Computed values

Calculations on a neutral H interstitial in MgCd2HgS4 (space group Pm) (32-atom cell, from the pure elements) with WC (remark: doubtful: it includes the strain energy of another functional's geometry) yield a formation energy of 1.29 eV. Calculations on Ga12Al6O2N13As3 (space group P31m) (middle pair) with HSEsol (remark: doubtful: it includes the strain energy of another functional's geometry) yield an interaction energy of the pair (negative for attraction) of -2.627 eV. With r2SCAN, we obtain for a neutral O interstitial in Ta7Ir (space group Pm-3) (32-atom cell) a largest shift of a host atom of 0.128 Å. Calculations on La8AuZn2 (space group C2/m) with mBEEF yield a density of states within about 0.4 eV of the Fermi level of 1.079 states/eV per atom. With r2SCAN, we obtain for the (010) surface of La5Sn2Ge (space group Pbam) (19.0 Å film) a work function of 2.57 eV. With r2SCAN, we obtain for a Ge substitutional on Al in YAlC (space group Cmcm) (1 in 12) (remark: doubtful) a substitution energy of 0.68 eV. With optB88-vdW, we obtain for a two-dimensional crystal of Hf2PtS3Se3 (space group Cm) (2 layers) (remark: doubtful) a mean electron effective mass of 0.35 electron masses. Calculations on a two-dimensional crystal of cobalt(II) hexafluoroantimonate (space group P-1) (1 layer) with GAM (remark: doubtful: it includes the strain energy of another functional's geometry) yield a formation energy of -2.29 eV per atom. With HSE06, we obtain for chalcopyrite GaAlAs2 a computed smallest direct gap of 2.078 eV. Calculations on the neutral S vacancy (site 4 of 8) in TaWMo2S8 (space group Pm) (24-atom cell, from the pure elements) with optB88-vdW (remark: doubtful: it includes the strain energy of another functional's geometry) yield a formation energy of 3.63 eV. With r2SCAN, we obtain for a Te substitutional on Sb (site 2 of 2) in GaAl3P2Sb2 (space group Cm) (1 in 12) a lattice constant a of 13.53 Å, a lattice constant b of 4.123 Å, a lattice constant c of 7.157 Å, a mean distance from the doped site to its 4 nearest neighbours of 2.727 Å and a change in volume per atom of 0.247 %. Calculations on a (100) slab of Ag4Al3 (about 11 Å thick ({211} on the underlying cubic axes), with Li for the outermost Ag) with PBEsol yield a mean distance to the nearest neighbour of 2.684 Å, a height between the outermost atoms of 10.08 Å and a distance from a replaced site to the nearest atom of the rest of the film of 2.673 Å. Calculations on Pb2CdSTe2 (space group P-3m1) with HSE06 yield a volume of 29.5 Å³ per atom. With PBEsol, we obtain for a (100) slab of Mn2ZrGe2 (about 8 Å thick (on the ordered crystal's own axes)) a density of states within about 0.2 eV of the Fermi level of 0.811 states/eV per atom, a spin polarisation near the Fermi level of 1.03 % and a largest spin moment on one atom of 2.866 μB. Calculations on a neutral Co-on-vanadium antisite defect in V2CoNiSi2 (space group P-4m2) (24-atom cell) with PBEsol (remark: doubtful) yield a net spin moment of the cell of 2.231 μB and a largest spin moment on one atom of 1.590 μB. Calculations on the (110) surface of Mg2Au3Bi (space group P4/mmm) (7.1 Å film) with PBEsol yield a work function of 4.16 eV. With LDA (VWN), we obtain for MgPd4Ag4 (space group I4/mmm) a density of states within about 0.4 eV of the Fermi level of 0.428 states/eV per atom. Calculations on a Hf substitutional on Ca in CaTi2O4 (space group Cmcm) (1 in 6) with GFN1-xTB (tight binding) yield a density of states within about 0.4 eV of the Fermi level of 0.918 states/eV per atom. With r2SCAN, we obtain for O substituting for B in AlB2 (space group P6/mmm) (6.25% O) a density of states within about 0.4 eV of the Fermi level of 0.123 states/eV per atom. Calculations on Pt substituting for Ti in TiRh3 (space group Pm-3m) (1 in 8) with SevenNet-0 (machine-learned potential) yield a substitution energy of 2.85 eV. With r2SCAN, we obtain for the (11-20) surface of Hf2NiCu3Al2 (space group P3m1) (4.1 Å film) a work function of 4.31 eV. With HSE06, we obtain for a neutral Ga vacancy (site 1 of 3) in Ga5AlN6 (space group C222) (24-atom cell, from the pure elements) (remark: doubtful: it includes the strain energy of another functional's geometry) a formation energy of 7.12 eV. Calculations on the neutral Y vacancy in BaYCu2Ge2 (space group P-3m1) (24-atom cell, from the pure elements) with r2SCAN yield a formation energy of 4.15 eV. Calculations on the (010) face of RhSnTe (space group P2_1/c) (9.9 Å film) with HSE06 yield a work function of 4.76 eV. Calculations on the neutral Sn vacancy in ZrPdSn (space group P6_3/mmc) (36-atom cell, from the pure elements) with r²SCAN+SOC yield a formation energy of 1.98 eV. Calculations on a Ca substitutional on Cd in cadmium diarsenide (space group I4_122) (1 in 16) with r2SCAN yield a computed widest gap near the Fermi level of 0.730 eV and a computed gap between filled and empty levels of 0.730 eV. Measurements on undoped CdAs2 (I4122) find a band gap of 0.99 eV (300 K, optical absorption). Calculations on a (110) film of Ni2AgSi (about 8 Å thick (on the ordered crystal's own axes)) with PBEsol yield a density of states within about 0.2 eV of the Fermi level of 0.498 states/eV per atom. With r2SCAN, we obtain for an Ag substitutional on W (15-fold site) in pentatungsten trisilicide (space group C2/c) (1 in 20) a substitution energy of 1.97 eV. With HSE06, we obtain for a two-dimensional crystal of In4Te3S (remark: doubtful) an electron affinity of 4.17 eV. Calculations on the (100) surface of AgTaO3 (space group P4/mbm) (8.3 Å film) with r²SCAN+rVV10 (remark: doubtful: it includes the strain energy of another functional's geometry) yield a surface energy of 1.45 J/m². Calculations on a (100) slab of Ca2Pd2Bi (about 8 Å thick (on the ordered crystal's own axes), with Ba for the outermost Ca) with MS1 (remark: doubtful) yield a density of states within about 0.2 eV of the Fermi level of 0.396 states/eV per atom. With EAM (force field), we obtain for the (110) face of Pt5Cu (space group P4/mmm) (7.8 Å film) a surface energy of 2.28 J/m².